{"formula": "WS2", "case": "2D slab", "xc": "WC", "remark": "doubtful", "average electron effective mass [m_e]": 0.30}
{"formula": "NiZn3Ge2O8", "sg": "Pmc21", "xc": "PBE+U", "unit-cell parameter a [Å]": 6.131, "unit cell dimension b [Å]": 5.001, "unit-cell edge length c [Å]": 10.47}
{"formula": "RbCaCl3", "sg": "Pm-3m", "xc": "DFT-PBE", "remark": "without LO-TO splitting", "maximum zone-center phonon frequency (no LO-TO splitting) [cm⁻¹]": 253}
{"formula": "ordered InP0.5As0.5", "sg": "P-4m2", "case": "+1% biaxial strain parallel to (100)", "xc": "DFT (LDA)", "remark": "without LO-TO splitting", "maximum zone-center phonon frequency (no LO-TO splitting) [cm⁻¹]": 297}
{"formula": "In5N2P2As", "sg": "I-4m2", "case": "+2% biaxial strain parallel to (001)", "xc": "DFT-PBEsol", "strain energy Es [meV per atom]": 4.798, "mean biaxial stress (tension positive) [GPa]": 1.789}
{"formula": "TiMoRh3Co3", "sg": "P4mm", "xc": "PET-OMat-S (machine-learned potential)", "single-crystal elastic constant C44 [GPa]": 161.9, "Poisson's ratio (Voigt–Reuss–Hill average)": 0.258, "longitudinal acoustic velocity (polycrystalline average) [km s⁻¹]": 6.202, "polycrystalline shear wave velocity [km s⁻¹]": 3.540, "elastic Debye temperature θD [K]": 499.0}
{"formula": "As2S3", "case": "2D slab, uniaxial strain εyy = +2%, y in-plane and ⊥ shortest lattice vector", "xc": "PBEsol+D3", "VBM depth below vacuum [eV]": 5.6}
{"formula": "In2GaSe2S", "case": "2D slab, uniaxial Δa/a0 = +1.5%, with a the shortest lattice vector", "xc": "DFT-PBEsol", "unit-cell parameter a [Å]": 3.905, "unit cell dimension b [Å]": 19.93, "average nearest-neighbor distance [Å]": 2.517, "z_max − z_min of the atomic positions [Å]": 5.234, "distance from indium to the closest atom in its first coordination shell [Å]": 2.551, "first-shell In bond distance (max.) [Å]": 2.766}
{"formula": "ordered W0.8Mo0.2C", "sg": "Cm", "xc": "MACE-MPA-0 (machine-learned potential)", "isotropic shear modulus μ (Hill approximation) [GPa]": 232.6, "Young's modulus (Voigt–Reuss–Hill average) [GPa]": 598.0, "Poisson's ratio (Voigt–Reuss–Hill average)": 0.286, "longitudinal acoustic velocity (polycrystalline average) [km s⁻¹]": 7.327, "polycrystalline shear wave velocity [km s⁻¹]": 4.012, "elastic Debye temperature θD [K]": 613.2}
{"formula": "ordered Si0.125Ge0.875", "sg": "P-43m", "xc": "DFT-PBE", "V/N [Å³/atom]": 23}
{"formula": "LaV5O12", "sg": "R-3m", "xc": "PBE+U", "total magnetic moment per atom [μB per atom]": 0.2}
{"formula": "hcp Co", "case": "-1.6% biaxial strain parallel to (0001)", "xc": "WC", "total magnetic moment per atom [μB per atom]": 1.6, "expt.": "unstrained Co (P63/mmc): saturation moment per atom 1.7 μB (0 K)"}
{"formula": "WMo3N4", "sg": "P2/m", "case": "+2.4% biaxial strain in the (010) plane", "xc": "DFT (LDA)", "average DOS within approximately ±0.2 eV of the Fermi level [states/eV per atom]": 0.510}
{"formula": "ordered Hf0.5Zr0.5Se2", "case": "2D slab", "xc": "DFT-r2SCAN", "average nearest-neighbor distance [Å]": 2.675, "z_max − z_min of the atomic positions [Å]": 3.117, "unit-cell parameter a [Å]": 3.789, "unit cell dimension b [Å]": 6.564, "mean bond length between the Se site and its 3 nearest neighbours [Å]": 2.684}
{"formula": "VSnSe3S", "case": "2D slab", "xc": "RPBE", "total magnetic moment per atom [μB per atom]": 0.2}
{"formula": "BaCuF4", "sg": "Cmc21", "xc": "PET-OMat-S (machine-learned potential)", "V/N [Å³/atom]": 15, "expt.": "volume 14.46 Å³/atom (diffraction)"}